DFT results

We ran PBEsol+D3(BJ) on orthorhombic Ga2SbP2As in Imm2, No. 44 (on the lattice of Ga2AlP2As) and found that its density of states within about 0.2 eV of the Fermi level is 0.404 states/eV per atom. We ran PBE+D3(BJ) on orthorhombic Sb2SSeI2 in Pmn21, No. 31 (-2.4% uniaxial strain along [010]) and found that its volume is 29.4 Å³ per atom. When hcp magnesium in P63/mmc, No. 194 (+3% biaxial strain in the (10-10) plane, other dimensions held) is calculated with PBE+D3(BJ), the calculated band gap is 0.00 eV. When unstrained Mg (hex, P63/mmc) is measured, the band gap is 0 eV (a metal, no gap). When orthorhombic CuGaSTe in Amm2, No. 38 is calculated with GGA-PBEsol, the volume is 22.6 Å³ per atom. When tetragonal Pb2TiSnO6 in I4mm, No. 107 (-0.8% biaxial strain in the (001) plane) is calculated with GGA-PBEsol, the calculated smallest direct gap is 2.573 eV. We ran HSE06 on wurtzite ZnSe in P63mc and found that its calculated band gap is 2.54 eV. In the lab, it shows a band gap of 2.8 eV (wurtzite, 0 K, direct). When trigonal EuMn2Sb2 in P3m1, No. 156 (at 6 GPa) is calculated with PET-OMat-S (machine-learned potential), the volume is 21.7 Å³ per atom. Experimentally, EuMn2Sb2 (P-3m1) at ambient pressure has a volume of 27.71 Å³/atom (diffraction). We ran r²SCAN on bcc iron and found that its bulk modulus is 183 GPa. As measured, Fe (Im-3m) has a bulk modulus of 168.3 GPa (isothermal).